Calculations on KYLuF₇ [Amm2] with r²SCAN yield a highest zone-center phonon frequency of the computed cell of 526.9 1/cm.
With SCAN+rVV10, we obtain for Mg₂CdTi₃Ru₃Ir₃ [Imm2] a mean atomic volume of 15 Å³/atom.
Calculations on Ga₂S₂Te [I4₁md] (-1.5% uniaxial strain along [100]) with GGA-PBEsol yield a theoretical bandgap energy of 1.9 eV.
With GGA-PBEsol, we obtain for Fe₈Sb₃As [I4mm] an electronic density of states near the Fermi level (within about 0.4 eV) of 0.916 states/eV per atom, a spin polarization near EF of -23.84 %, a Voigt–Reuss–Hill shear modulus of 35.79 GPa, a Hill Young's modulus EH of 95.51 GPa, a highest zone-center phonon frequency of the computed cell of 289.3 1/cm and a maximum local spin moment of 2.479 μB.
Calculations on Li₄AgAu₃Te₄ [C2/m] with GGA-PBEsol yield a ΔEf of -0.4 eV per atom.
Calculations on Ga4SnSb2S [I-42m] with r²SCAN (remark: without LO-TO splitting) yield a maximum zone-center phonon frequency (no LO-TO splitting) of 242 1/cm.
Calculations on BaCaTiSe4 [P4/nbm] with r²SCAN yield an ε(0) of 7.
With r²SCAN, we obtain for CaPd₂AsP₃ [Imm2] (+1.2% biaxial strain in the (001) plane) a theoretical bandgap energy of 0.0 eV.
As measured, PdSe2 (Pbca) at ambient pressure has a volume of 21.20 Å³/atom (diffraction). Calculations on 1T-palladium diselenide [P-3m1] (at 15 GPa) with rev-vdW-DF2 yield a mean atomic volume of 18 Å³/atom.
Calculations on LaYNiCu [Amm2] with r²SCAN yield an EPC constant λ of 0.701 and an electronic mean free path at T = 300 K of 2.763 nm.
Calculations on Cu₂HgGeS₂Te₂ [Fmm2] with r²SCAN-L yield an electronic density of states near the Fermi level (within about 0.2 eV) of 0.102 states/eV per atom.
With HSE, we obtain for YRhH₆ [R-3m] a theoretical lowest direct band-gap energy E_dir of 2.977 eV.
With DFT-LDA, we obtain for CuZnHgBS₄ [I-4] a ΔEf of -0.6 eV per atom.
Calculations on indium monoantimonide [Cmcm] (+1.2% biaxial strain in the (010) plane) with r²SCAN yield an electronic density of states near the Fermi level (within about 0.4 eV) of 0.387 states/eV per atom, an E_strain of 2.101 meV atom⁻¹ and a half-trace of the in-plane stress tensor (compression negative) of 0.822 GPa.
Calculations on NaAsTi₂O₆ [C2/m] with r²SCAN yield a mean atomic volume of 13 Å³/atom.
With GGA-PBEsol, we obtain for LiTiPdIn [F-43m] a ΔEf of -0.5 eV per atom.
With GGA-PBEsol, we obtain for Sc₃LaAl₈ [P3m1] a C33 of 139.1 GPa, a C44 of 61.10 GPa, a Hill-averaged Poisson ratio of 0.212, a speed of sound (longitudinal, polycrystalline) of 6.735 km s⁻¹, a S-wave velocity of the polycrystalline material of 4.073 km s⁻¹ and a Debye temperature ΘD from the average sound velocity of 503.2 K.
Calculations on Mg3Zr2 [R-3m] (+3% biaxial strain in the (0001) plane) with r²SCAN (remark: without LO-TO splitting) yield a maximum zone-center phonon frequency (no LO-TO splitting) of 246 1/cm.
With MACE-MPA-0 (machine-learned potential), we obtain for ZnSn [Pm-3m] a ΔEf of 0.1 eV per atom.
Experimentally, GaSe (P63/mmc) at ambient pressure has a volume of 24.24 Å³/atom (diffraction). Calculations on 2H β-gallium monoselenide (at 1 GPa) with r²SCAN+D3(BJ) yield a mean atomic volume of 24 Å³/atom.
Calculations on GeSi₆C₇ [R3m] with r²SCAN yield a ΔEf of -0.3 eV per atom.
With r²SCAN+D3(BJ), we obtain for In2Ga6Se7S [P3m1] (-0.5% biaxial strain in the (0001) plane) a lowest optical phonon frequency at Γ (imaginary shown as negative) of 11.37 1/cm.
Calculations on LaSc₂In [P4/mmm] with r²SCAN (remark: without LO-TO splitting) yield a maximum zone-center phonon frequency (no LO-TO splitting) of 187 1/cm.
Calculations on cadmium(II) selenide [P4₂/mnm] (+1.2% shear strain between [110] and [001]) with HSE yield a lowest optical phonon frequency at Γ (imaginary shown as negative) of 17.48 1/cm.